Simulation summary

LDA run on Co2PtAl4 in R-3m finished: formation energy = -0.70 eV per atom
MACE-MPA-0 (machine-learned potential) run on Hg2ZnSeTe2 in P3m1 finished: volume = 32.5 Å³ per atom
r²SCAN run on NiPtAg4Cu10 in Pm, +3% uniaxial strain along [001] finished: density of states within about 0.4 eV of the Fermi level = 0.375 states/eV per atom, energy relative to the unstrained cell = 6.231 meV/atom, uniaxial stress, positive in tension = 5.000 GPa
TPSSh run on Rb2AgAuH6 in I4/mmm finished: volume = 16.6 Å³ per atom
HSE run on MoPd8 in I4/mmm, +1.5% biaxial strain in the (001) plane, other dimensions held finished: calculated band gap = 0.00 eV
mTASK run on C4H10Se in P21, at 2 GPa finished: hole mass (harmonic mean over directions) = 4.785 m_e
r²SCAN run on Ta5W3 in P4/mmm, -1.6% uniaxial strain along [001] finished: density of states within about 0.2 eV of the Fermi level = 0.863 states/eV per atom, energy relative to the unstrained cell = 2.651 meV/atom, uniaxial stress, positive in tension = -3.100 GPa
LDA run on CaAs in Fm-3m finished: density of states within about 0.2 eV of the Fermi level = 1.403 states/eV per atom, mean Fermi velocity = 3.249 10⁵ m/s, energy relative to the P-62m structure = 335.9 meV/atom
r²SCAN+D3(BJ) run on C3H6N6O5 in P21/c, at 3 GPa finished: volume = 8.5 Å³ per atom [measured: C3H6N6O5 (P21/c) at ambient pressure: volume = 9.64 Å³/atom (173 K, diffraction)]
GAM run on Hg2MgSTe2 in I-4m2 finished: volume = 34.2 Å³ per atom
MACE-MPA-0 (machine-learned potential) run on HfNb2Mo in Immm finished: bulk modulus = 176 GPa
DSH run on K2GaH5 in P4/mmm finished: calculated smallest direct gap = 3.835 eV
HSE run on Co6GaAl5 in Cmmm, -0.5% biaxial strain in the (001) plane finished: density of states within about 0.4 eV of the Fermi level = 0.259 states/eV per atom, energy relative to the unstrained cell = 0.741 meV/atom, mean in-plane stress, positive in tension = -2.134 GPa
GGA-PBEsol run on SrCu2O2 in I41/amd, +2.25% uniaxial strain along [110] finished: hole mass (harmonic mean over directions) = 0.712 m_e, energy relative to the unstrained cell = 1.178 meV/atom, uniaxial stress, positive in tension = 1.283 GPa
r²SCAN run on BeOsSi in I4mm finished: mean electron effective mass = 0.52 electron masses
GGA-PBEsol run on Fe2Pt2Ni3 in Cmmm, +1% uniaxial strain along [100], other dimensions held finished: mean distance to the nearest neighbour = 2.434 Å, shortest distance from Pt to its first shell of neighbours = 2.528 Å, longest distance from Pt to its first shell of neighbours = 2.766 Å
r²SCAN run on Y2Ni3ZnGe4 in P-4m2, at 16 GPa finished: change in volume = -9.825 %
PBE0 run on ordered Sn2PbS0.5Te2.5 in P3m1, -3% uniaxial strain along [11-20] (remark: doubtful: the cells may differ in a second way, such as a distortion that only some of them made, so their differences needn't come from the stated change) finished: calculated band gap = 0.86 eV
r²SCAN run on GaSnBi2 in Fm-3m finished: volume = 27.4 Å³ per atom
HSE run on PdNiPtSi2 in Pmc21, +1.2% biaxial strain in the (100) plane finished: density of states within about 0.2 eV of the Fermi level = 0.106 states/eV per atom, energy relative to the unstrained cell = 2.736 meV/atom, mean in-plane stress, positive in tension = 2.662 GPa
WC run on Pd4AgAuSn2 in P4/nmm finished: density of states within about 0.4 eV of the Fermi level = 0.420 states/eV per atom
HSE12 run on Ni7Al in I4/mmm (remark: doubtful: the cell isn't fully relaxed) finished: volume = 11.1 Å³ per atom
PBEsol+D3 run on ordered Mg0.5Hg0.5Te in Pmn21, -1.5% uniaxial strain along [010] finished: mean electron effective mass = 0.08 electron masses
LDA+U run on alpha-MnSO4, +4.5% shear strain between [010] and [100] finished: largest spin moment on one atom = 4.645 μB [measured: unstrained MnSO4 (orthorhombic, Cmcm): ordered moment = 4.8 μB (for Mn, 4.2 K)]
optPBE-vdW run on TiCr2Ag9 in P4/mmm finished: net magnetic moment = 0.92 μB per atom
MACE-MPA-0 (machine-learned potential) run on NbIr2Co in Amm2 finished: volume = 14.3 Å³ per atom
LDA run on Zr2Nb2C3 in C2/m finished: calculated band gap = 0.00 eV
PET-OMat-S (machine-learned potential) run on In3Al3Sb4As2 in P3m1 finished: shear modulus (Hill average) = 23.72 GPa, Young's modulus (Hill average) = 60.57 GPa, elastic constant C11 = 79.60 GPa, elastic constant C12 = 29.33 GPa, elastic constant C13 = 24.56 GPa, elastic constant C33 = 90.98 GPa
r²SCAN run on Ti3NbAl8 in Cm finished: lattice constant a = 7.818 Å, lattice constant b = 7.969 Å, lattice constant c = 6.381 Å, density = 3.970 g/cm³, mean distance to the nearest neighbour = 2.714 Å, β of the conventional cell = 107.8 °
r²SCAN run on Mo3W3Si2 in R32, +2% biaxial strain in the (0001) plane finished: lattice constant a = 7.067 Å, lattice constant c = 8.343 Å, density = 12.36 g/cm³, mean distance to the nearest neighbour = 2.533 Å, shortest distance from W to its first shell of neighbours = 2.469 Å, longest distance from W to its first shell of neighbours = 3.048 Å
r²SCAN-L run on anticotunnite Li2O, +1.5% uniaxial strain along [001] (remark: doubtful) finished: hole mass (harmonic mean over directions) = 1.613 m_e
LDA (VWN) run on CoPt3Ni4 in Imm2 finished: net magnetic moment = 0.68 μB per atom